At the HSE06 with spin-orbit coupling where it matters, at 300 K level, cubic GePtTe (P213) (carriers: electrons) shows a HSE06 electron DOS mass of 1.49 m_e.
According to r2SCAN, orthorhombic O3SnSr (Pnma) has a D_calc of 6.37 g/cc, an energy above the convex hull of competing phases of -39 meV/atom and an E_coh of 5.20 eV atom⁻¹. In the lab, it shows a density of 6.56 g/cm³ (orthorhombic, powder, X-ray density).
According to r2SCAN, Sr2(NO3)(OH)3 (P-62m) has a shear modulus of elasticity of 21 GPa and a Young's modulus E of 56 GPa.
According to HSE06, rhombohedral AlAsO3 (R-3) has a theoretical band gap of 5.2 eV.
According to r2SCAN, orthorhombic Be4PdPt (F222) has a D_calc of 9.03 g/cc, an energy above the convex hull of competing phases of 27 meV/atom, an E_coh of 4.70 eV atom⁻¹ and an electronic density of states at the Fermi level N(E_F) of 0.17 per eV per atom.
At the HSE06 level, monoclinic Ir3KPt2Te10Tl2 (C2/m) (temperature: 300) shows a HSE06-BTE ratio of four-phonon to total scattering for heat-conducting modes at T = 300 K of 26.1 % and a Λ_50 at 300 K (phonon BTE, HSE06) of 3.6 nm.
At the r2SCAN+rVV10 level, the (310) surface of InTe3 (Im-3m) shows a work function of 4.4 eV.
According to r2SCAN, trigonal HfO2Zr (P321) has a volume per atom of 13 A^3/atom.
At the r2SCAN+rVV10 level, Sc2Sn3Te6 (C2/m) shows a min. optical phonon freq. of 29 cm^-1 and a highest Γ-point phonon frequency including LO–TO splitting of 209 cm^-1.
At the r2SCAN+U level, MgNiO2 (P42/mmc) shows a Λ_50 (r2SCAN+U phonon BTE, 300 K) of 388.2 nm and a relative weight of four-phonon processes in the scattering of heat-conducting phonons at 300 K (r2SCAN+U Boltzmann transport) of 4.1 %.
At the r2SCAN level, Cu3TeSe2 (Imm2) shows a volume per atom of 22 A^3/atom.
According to r2SCAN+rVV10, rhombohedral Cu3NaS2 (R-3m) has a pressure derivative of the average refractive index (dn/dP) of 72.55 10⁻³ per GPa, a largest stress-optical coefficient of 31.49 per TPa, a largest longitudinal-mode acousto-optic figure of merit of 164.27 10⁻¹⁵ s³/kg and a highest value of the Brillouin figure n⁷p²/(ρv) of 4640 10⁻⁹ m² s/kg.
At the r2SCAN level, TlPdF5 (P212121) shows a volume per atom of 16 A^3/atom.
At the r2SCANh level, orthorhombic Bi2O7Ti2 (P212121) shows a ΔE_f of -2.4 eV atom⁻¹.
According to r2SCANh, delafossite CuCoO2 (R-3m) has a net spin moment of 0.0 Bohr magnetons per atom.
According to MPB, on r2SCAN with the gap of HSE06, rhombohedral PZT (O12Pb4TiZr3) (R3c) has a min. pitch of two adjacent waveguides operating at 532 nm of 649 nm.
According to r2SCAN+rVV10, orthorhombic GeSe3Zn (C222) has a bulk modulus K of 43 GPa.
According to r2SCAN, rhombohedral Ba2Pd (R-3m) has a net spin moment of 0.0 Bohr magnetons per atom.
At the r2SCAN level, trigonal Al2MgSi2 (P-3m1) (spin-orbit: if heavy) shows an Allen-Dynes logarithmic average frequency ω_ln (r2SCAN, any SOC correction included) of 18.3 meV and a λ_ep⟨(ħω)²⟩ in r²SCAN, including any correction for spin–orbit coupling of 167 meV².
According to r2SCAN, monoclinic AlLiN8Si3W2 (Pm) has a D_calc of 6.33 g/cc, an energy above the convex hull of competing phases of 36 meV/atom and an E_coh of 6.03 eV atom⁻¹.
According to r2SCAN, rhombohedral Al5Cu5Zn2 (R-3m) has a ratio of the second-largest to the largest principal plasma energy of 1, a flat-surface solar absorptance of 32 %, a visible light transmittance of a film 10 nm thick of 19 %, a negative of the ratio of the real to the imaginary part of the permittivity at 532 nm of 0.26, a reflectance R at λ = 532 nm of 60 % and a reflectance difference between polarizations at 532 nm of 12 points.
At the Boltzmann equation in r2SCAN level, In3S2 (C2/m) (temperature: 300) shows an average lattice thermal conductivity at 300 K from the Boltzmann transport equation with r2SCAN of 0.58 W/m·K, a lowest directional κ_L at 300 K (r2SCAN, phonon BTE) of 0.39 W/m·K, a κ_L,max/κ_L,min at 300 K (r2SCAN, BTE) of 1.99, an average phonon broadening relative to mode frequency at 300 K from the BTE with the r2SCAN functional of 6.42 % and a proportion of κ_L due to wave-like phonon tunnelling at 300 K (Boltzmann equation, r2SCAN) of 22.84 %.
At the r2SCAN+U level, monoclinic F10Mn2V3 (C2/m) shows a ferromagnetic stabilization energy relative to the lowest competing magnetic order of -4 meV per magnetic atom.
According to r2SCAN, CaZrO3 (R-3) has a ΔE_f of -3.6 eV atom⁻¹. Measurements on CaZrO3 (Pnma) find a formation enthalpy of -1767 kJ/mol (298 K, Kubaschewski's thermochemical tables).
According to r2SCAN, triclinic As16Hg3Mg (P-1) (temperature: 600, carriers: electrons, doping: 19) has a longitudinal modulus M passed to AMSET of 63 GPa.
According to r2SCAN+rVV10, the tetragonal AgH3Rb (100) surface (I4/mmm) has a surface energy of 0.2 J m⁻².
At the HSE06 level, rhombohedral B6O12W (R-3) shows a theoretical direct band gap of 4.98 eV.
At the r2SCAN+rVV10 level, AgAl3Sb2Te2 (P-4m2) shows a theoretical band gap of 1.3 eV.
At the r2SCAN level, orthorhombic Ba3Cu2KLi2Po2Te6 (Cmm2) shows a net spin moment of 0.0 Bohr magnetons per atom.
At the HSE06 level, monoclinic O8Sb2Te (P21/c) shows a net spin moment of 0.0 Bohr magnetons per atom.
According to r2SCAN, the tetragonal CoHf2RhSb2 (112) surface (I-42d) (without spin polarization) (remark: may be polar) has a surface energy of 1.9 J m⁻².
According to r2SCAN, tetragonal B2BiS4 (P4/nnc) has a shear modulus of elasticity of 30 GPa and a Young's modulus E of 72 GPa.